DFT results

formula  symmetry  case  theory  remark  result  observed
rhombohedral BiFeO3  R3c  Pb atom occupying a Bi lattice site, substituted fraction x = 1/6  GGA-PBEsol  -  a 5.522 angstrom; c-axis length 13.58 angstrom; mean dopant-site bond length (CN = 6) 2.533 angstrom; ΔV/V (per-atom volumes) -1.191 %  -
trigonal SrAlSnH  P3m1  -  PET-OMat-S (machine-learned potential)  -  ΔE_f -0.4 eV atom⁻¹  -
tetragonal ordered Sc0.5Al0.5N  P4/mmm  -  LDA  -  a 3.011 angstrom; c-axis length 4.276 angstrom; theoretical density 4.282 g/cm³; avg. NN distance r_NN 2.129 angstrom; minimum distance between any two atoms 2.129 angstrom  -
Ba2Ca2HfTi3O12  P-4  -  LDA  -  theoretical density 6.006 g/cm³; avg. NN distance r_NN 2.075 angstrom; a 5.499 angstrom; c-axis length 7.944 angstrom; mean bond length at the Ti site for 6-fold coordination 1.958 angstrom; mean bond length at the Hf site for 6-fold coordination 2.048 angstrom  -
rhombohedral Bi4Te2Se  R-3m  neutral Bi-on-Te antisite, 28 atoms per supercell, pure elements as reference  PBE+D4  doubtful: it includes the strain energy of another functional's geometry  energy of formation 0.6 eV  -
orthorhombic AuAg(010)  Pmmn  film 6.1 angstroms in thickness  revPBE  -  WF 4.5 eV  -
GeSiO4  C2221  (110) surface, 5.1 Å film  PBE+D3  -  EA 4.2 eV  -
hexagonal CdS(11-20)  -  film 6.3 angstroms in thickness  GGA-PBE  -  calculated direct band gap 1.997 eV  bulk CdS (P63mc): band gap = 2.42 eV
Y3BiO4Cl4  -  2D form  RPBE  doubtful: it includes the strain energy of another functional's geometry  mixing energy relative to isostructural BiOCl and YOCl sheets 6.927 meV/atom  -
orthorhombic TiVO4(100)  Pmn2_1  film 7.3 angstroms in thickness  r²SCAN  -  total magnetic moment per atom 0.1 μ_B/atom  -
trigonal Cs2MgCdBr6(10-10)  P-3m1  film 13.1 angstroms in thickness  r²SCAN  -  avg. NN distance r_NN 2.901 angstrom; extent of the slab's atomic coordinates along the surface normal 11.05 angstrom; minimum distance between any two atoms 2.667 angstrom  -
trigonal MoAlSi(0001)  P3_212  film 11.0 angstroms in thickness  LDA  -  WF 4.3 eV  -
cubic HoN  Fm-3m  -  AM05+U  not the ground state  N(E) within ~0.4 eV of E_F 0.040 states/eV per atom; electron spin polarization in an energy window around E_F 48.39 %; largest local spin magnetic moment μ_spin 3.955 μ_B  ordered moment = 8.9 μB (rock salt, for Ho)
monoclinic Ta3Ge2Si4  C2  -  PET-OMat-S (machine-learned potential)  -  average volume per atom 15 Å³ per atom  -
Ga3V3N8  Pm  C substituting for N (site 3 of 8), 1 in 16  PET-OMat-S (machine-learned potential)  -  substitution energy 3.1 eV  -
cubic ordered Si0.375Ge0.625  P-43m  N atom occupying a Ge lattice site (next to 4 Ge), substituted fraction x = 1/20  GGA-PBEsol  -  calculated HOMO-LUMO gap 0.000 eV  -